Calculated properties

Pb2CdSnTe4 (space group P4/mmm), P4mm order with 57% unlike pairs by MS-B86bl (remark: doubtful) => electronic density of states near the Fermi level (within about 0.4 eV) 0.169 states/eV per atom
LaTiNbO6 (space group P-31c) by TM (remark: doubtful) => directionally averaged hole effective mass (harmonic mean) 0.956 m_0
ZrIr$_7$ (space group Fm$\bar{3}$m, no. 225) by PET-OMat-S (machine-learned potential) => E$_{form}$ -0.36 eV/atom
YLu$_2$Hg$_3$ (space group P4/mmm, no. 123) by DFT-r2SCAN => calculated density 11.83 g/cm^3, average nearest-neighbor distance ⟨d$_{NN}$⟩ 3.149 Å, cell parameter a 3.653 Å, length of lattice vector c 10.94 Å, mean Hg-site bond distance (CN = 14) 3.372 Å
Zr3Ru2Pt (space group P4/mmm), +2% biaxial strain in the (001) plane by PET-OMat-S (machine-learned potential) => energy difference ΔE with respect to the unstrained lattice 7.357 meV atom⁻¹, ⟨σ$_∥$⟩ (tension positive) 2.973 GPa
Ta$_2$Re$_4$W (space group C2/m, no. 12) by HSE12s => electronic density of states near the Fermi level (within about 0.2 eV) 0.520 states/eV per atom
PbZn3SSe3 (space group Pmm2), +1% uniaxial strain along [010] by DFT-HSE06 => electron band mass 0.28 m_0
Cd$_2$Zn$_4$S$_5$Te (space group P3, no. 143) by r2SCAN0 => computed bandgap 3.61 eV
MgCdSn$_2$O$_4$ (space group Cmmm, no. 65), in the unit cell of MgCdZn$_2$O$_4$ by DFT-r2SCAN => electronic density of states near the Fermi level (within about 0.2 eV) 0.252 states/eV per atom
ScPtCuAl (space group F-43m) by OFR2 (remark: doubtful: it includes the strain energy of another functional's geometry) => E$_{form}$ -0.81 eV/atom
MgCd$_3$TeSe$_3$ (space group R3m, no. 160) by DFT-HSE06 => average volume per atom 29.9 A^3/atom
Pt$_2$Ge$_2$TeSe (space group P2$_1$, no. 4), under uniaxial strain of +1% in the [010] direction by DFT-r2SCAN => average volume per atom 19.8 A^3/atom
SmCo2P2 (space group I4/mmm), -0.8% uniaxial strain along [001] by DFT-PBEsol => cell parameter a 3.811 Å, length of lattice vector c 9.546 Å, calculated density 7.911 g/cm^3, average nearest-neighbor distance ⟨d$_{NN}$⟩ 2.369 Å, shortest bond length from Sm to its first coordination sphere 2.970 Å, longest Sm bond length in the first coordination shell 3.054 Å
Ti$_2$RuC (space group P6$_3$/mmc, no. 194) by OFR2 => E$_{form}$ -0.67 eV/atom
MgAgCl$_3$ (space group P$\bar{3}$1m, no. 162) by r2SCAN+D4 (remark: doubtful: it includes the strain energy of another functional's geometry) => total energy with respect to the R$\bar{3}$ structure 17.87 meV atom⁻¹
Mg$_3$ZnSn$_2$Si$_2$O$_{12}$ (space group P1, no. 1) by LAK (remark: doubtful: the cell isn't fully relaxed) => average volume per atom 11.3 A^3/atom
Cs2ScI5 (space group P4/mmm) by DFT-r2SCAN => E$_{form}$ -1.78 eV/atom
MgSc$_2$SnO$_6$ (space group R3, no. 146) by DFT-PBEsol => low-frequency dielectric constant 14.8
GaB$_5$N$_4$P$_2$ (space group P$\bar{6}$m2, no. 187) by rVV10 => computed direct gap E$_g$,dir 0.989 eV
CoRu$_7$ (space group Fm$\bar{3}$m, no. 225) by r2SCAN+rVV10 => electronic density of states near the Fermi level (within about 0.2 eV) 0.967 states/eV per atom
Pb$_2$Cd$_4$SSe$_5$ (space group P3m1, no. 156) by DFT-r2SCAN => E$_{form}$ -0.64 eV/atom
SeO$_3$ (space group Cmcm, no. 63), at a pressure of 1 GPa by r2SCAN+D3(BJ) => electron band mass 0.62 m_0
MoPt4Ni3 (space group I4/mmm), at 6 GPa by BLYP => electronic density of states near the Fermi level (within about 0.2 eV) 1.280 states/eV per atom
VCo$_3$ (space group Pm$\bar{3}$m, no. 221), (111) in-plane biaxial strain of +3% by PET-MAD-S 1.6 (machine-learned potential) => average volume per atom 11.0 A^3/atom [experiment: unstrained VCo3 (P6/mmm): volume 11.21 Å³/atom (diffraction)]
Ni$_3$Co$_2$ (space group C2/c, no. 15) by DFT-r2SCAN => total magnetic moment per atom 1.19 Bohr magnetons per atom
Cd$_5$ZnSTe$_5$ (space group Pmm2, no. 25) by PET-OMat-S (machine-learned potential) (remark: without LO-TO splitting) => highest phonon wavenumber at q = 0 (without LO–TO splitting) 225 cm⁻¹
CuGe (space group Immm, no. 71) by DFT-r2SCAN => calculated density 7.327 g/cm^3, average nearest-neighbor distance ⟨d$_{NN}$⟩ 2.526 Å, cell parameter a 2.635 Å, b-axis length 3.696 Å, length of lattice vector c 12.68 Å, mean Ge-site bond distance (CN = 8) 2.575 Å
Ca$_3$Au$_2$AgAl$_3$ (space group P$\bar{6}$2m, no. 189) by PET-OMAD-S (machine-learned potential) => elastic stiffness c44 36.81 GPa, Hill-averaged Poisson ratio 0.305, polycrystalline longitudinal sound velocity 4.113 km/s, shear sound speed (polycrystalline) 2.177 km/s, elastic Debye temperature θ$_D$ 262.9 K
tetragonal scheelite BiVO$_4$, under uniaxial strain of -2% in the [001] direction by DFT-HSE06 => cell parameter a 5.141 Å, length of lattice vector c 11.40 Å, calculated density 7.141 g/cm^3, average nearest-neighbor distance ⟨d$_{NN}$⟩ 1.832 Å, shortest bond length from O to its first coordination sphere 1.710 Å, longest O bond length in the first coordination shell 1.710 Å [experiment: unstrained BiVO4 (pucherite, Pbcn): density 6.57 g/cm³ (calculated from X-ray cell); unstrained BiVO4 (tetragonal scheelite type, I41/a): a = 5.147, c = 11.722 Å]
fergusonite LuTaO$_4$ (space group C2/c, no. 15), (100) in-plane biaxial strain of +2%, no out-of-plane cell relaxation by DFT-PBEsol => computed bandgap 3.93 eV
β-HgS by PET-OMat-S (machine-learned potential) => E$_{form}$ -0.12 eV/atom [experiment: formation enthalpy -53.6 kJ/mol (metacinnabar, 298.15 K)]
Ru$_2$IrCo$_3$Ni$_2$ (space group Pmmm, no. 47), (001) in-plane biaxial strain of +0.75% by OFR2 => computed bandgap 0.00 eV